{"compound": "SrPtPdGa2", "space_group": "I-4m2", "method": "GGA-PBEsol", "electronic density of states near the Fermi level (within about 0.2 eV) [states/eV per atom]": 0.509, "single-crystal elastic constant C11 [GPa]": 101.4, "single-crystal elastic constant C12 [GPa]": 55.38, "single-crystal elastic constant C13 [GPa]": 78.70, "single-crystal elastic constant C33 [GPa]": 117.7, "single-crystal elastic constant C44 [GPa]": 47.91}
{"compound": "Cs2ZnPbCl6", "space_group": "Fm-3m", "method": "r2SCAN50", "calculated direct gap Eg,dir [eV]": 7.027}
{"compound": "tetragonal BaSe3", "space_group": "P-421m, tetragonal", "method": "r²SCAN", "calculated direct gap Eg,dir [eV]": 1.404, "measured": "smallest direct gap 1.7 eV (powder, optical absorption edge)"}
{"compound": "orthorhombic Sr2Ag2PAs", "space_group": "Amm2, orthorhombic", "method": "HISS", "volume [Å³ per atom]": 24}
{"compound": "Hf2SiO", "space_group": "P63/mmc", "method": "PET-OMat-S (machine-learned potential)", "lowest optical phonon frequency at Γ (imaginary shown as negative) [cm⁻¹]": 58.02}
{"compound": "CaCo2SiSb", "space_group": "I4mm", "method": "MACE-MPA-0 (machine-learned potential)", "lowest optical phonon frequency at Γ (imaginary shown as negative) [cm⁻¹]": 129.9}
{"compound": "tetragonal ordered AlAs0.8Sb0.2", "space_group": "I-4m2, tetragonal", "system": "uniaxial [001] strain of -1%", "method": "rSCAN", "calculated energy band gap [eV]": 1.4}
{"compound": "trigonal ordered In0.25Al0.75N", "space_group": "P3m1, trigonal", "system": "ε_biax = +2.4% in the (0001) plane", "method": "DFT-LDA", "volume [Å³ per atom]": 12}
{"compound": "SrLa2Hg3", "space_group": "P4/mmm", "method": "GGA-PBEsol", "remark": "without LO-TO splitting", "top zone-centre optical mode [cm⁻¹]": 107}
{"compound": "tetragonal CsNaOsO4", "space_group": "I-4, tetragonal", "method": "HISS+SOC", "bulk modulus B0 [GPa]": 16}
{"compound": "tetragonal AgMg2GaO4", "space_group": "I-42m, tetragonal", "system": "+3.38% shear, axes [001] and [100]", "method": "HSE", "calculated direct gap Eg,dir [eV]": 2.916, "elastic strain energy [meV/atom]": 2.699, "τ_shear [GPa]": 2.024}
{"compound": "hexagonal HfMoSi", "space_group": "P-62m, hexagonal", "method": "PBEsol+DMFT", "calculated energy band gap [eV]": 0.0}
{"compound": "full-Heusler HfNi2Sn", "space_group": "Fm-3m", "method": "PET-OMat-S (machine-learned potential)", "volume [Å³ per atom]": 15, "measured": "volume 15.19 Å³/atom (diffraction)"}
{"compound": "monoclinic Nb3W2Mo", "space_group": "P2/m, monoclinic", "system": "uniaxial [001] strain of +1.5%", "method": "GGA-PBEsol", "electronic density of states near the Fermi level (within about 0.2 eV) [states/eV per atom]": 0.601, "elastic strain energy [meV/atom]": 2.579, "uniaxial stress (tension positive) [GPa]": 3.163}
{"compound": "rhombohedral Zr2CO", "space_group": "R-3m, rhombohedral", "system": "under 6 GPa", "method": "HSE", "calculated energy band gap [eV]": 0.0}
{"compound": "monoclinic Mg2V2I3Br5", "space_group": "Cm, monoclinic", "method": "HSE06+D3(BJ)", "remark": "not the ground state", "hole effective mass (harmonic mean over directions) [m_0]": 1.840, "modulus of rigidity (Hill average) [GPa]": 13.18, "Young's modulus E in the Hill approximation [GPa]": 33.39, "max. Γ phonon freq. (computed cell) [cm⁻¹]": 280.6, "largest local spin magnetic moment μ_spin [μ_B]": 2.708, "excess enthalpy over a mechanical mixture of P2/m MgVI4 and P2/m MgVBr4 [meV/atom]": 9.818}
{"compound": "tetragonal Ba3NiO4", "space_group": "I4/mmm, tetragonal", "method": "GGA-PBEsol", "remark": "doubtful", "hole effective mass (harmonic mean over directions) [m_0]": 2.460}
{"compound": "monoclinic Ba2Cu2Cd2S5", "space_group": "C2/m, monoclinic", "system": "uniaxial [001] strain of -2%", "method": "r2SCAN+rVV10", "volume [Å³ per atom]": 22}
{"compound": "cubic NbCo2Cu", "space_group": "Fm-3m, cubic", "system": "ε_biax = +0.75% in the (001) plane", "method": "GGA-PBEsol", "lowest optical phonon frequency at Γ (imaginary shown as negative) [cm⁻¹]": 206.3}
{"compound": "orthorhombic SiS2", "system": "uniaxial [100] strain of +3%", "method": "HSE06+D3", "lowest optical phonon frequency at Γ (imaginary shown as negative) [cm⁻¹]": 56.26}
{"compound": "VIrGe", "space_group": "F-43m", "method": "GGA-PBEsol", "formation enthalpy [eV per atom]": -0.4}
{"compound": "orthorhombic Hf2TiZr6Ag3", "space_group": "Cmmm, orthorhombic", "system": "ε_biax = +3% in the (001) plane", "method": "AM05", "electronic density of states near the Fermi level (within about 0.4 eV) [states/eV per atom]": 0.940}
{"compound": "trigonal CsYSe2", "space_group": "P-3m1, trigonal", "method": "WC", "calculated energy band gap [eV]": 1.9}
{"compound": "Zr3Te5Se", "space_group": "R3", "method": "HSE06+D3(BJ)", "calculated energy band gap [eV]": 0.0}
{"compound": "monoclinic Cd2HgSeTe2", "space_group": "Cm, monoclinic", "method": "r²SCAN", "volume [Å³ per atom]": 33}
{"compound": "trigonal Pb4CdSnSe6", "space_group": "P-3m1, trigonal", "method": "PET-MAD-S 1.6 (machine-learned potential)", "remark": "without LO-TO splitting", "top zone-centre optical mode [cm⁻¹]": 165}
{"compound": "monoclinic Ag3Au3Zn4", "space_group": "C2/m, monoclinic", "method": "HSE", "formation enthalpy [eV per atom]": -0.2}
{"compound": "trigonal Cd2Al2S2Se3", "space_group": "P-3m1, trigonal", "method": "HSE06+D3", "calculated energy band gap [eV]": 1.6}
{"compound": "orthorhombic Sc2Ru3In", "space_group": "Cmmm, orthorhombic", "method": "HSE", "lowest optical phonon frequency at Γ (imaginary shown as negative) [cm⁻¹]": 99.67}
{"compound": "orthorhombic K4GaB3C4", "space_group": "Imm2, orthorhombic", "method": "HSE", "volume [Å³ per atom]": 13}
{"compound": "rhombohedral PtCu3", "space_group": "R-3m, rhombohedral", "method": "GGA-PBEsol", "electronic density of states near the Fermi level (within about 0.2 eV) [states/eV per atom]": 0.341, "average Fermi velocity [10⁵ m/s]": 8.520}
{"compound": "orthorhombic Nb3VSn2", "space_group": "Amm2, orthorhombic", "method": "optB88-vdW", "electronic density of states near the Fermi level (within about 0.2 eV) [states/eV per atom]": 0.543}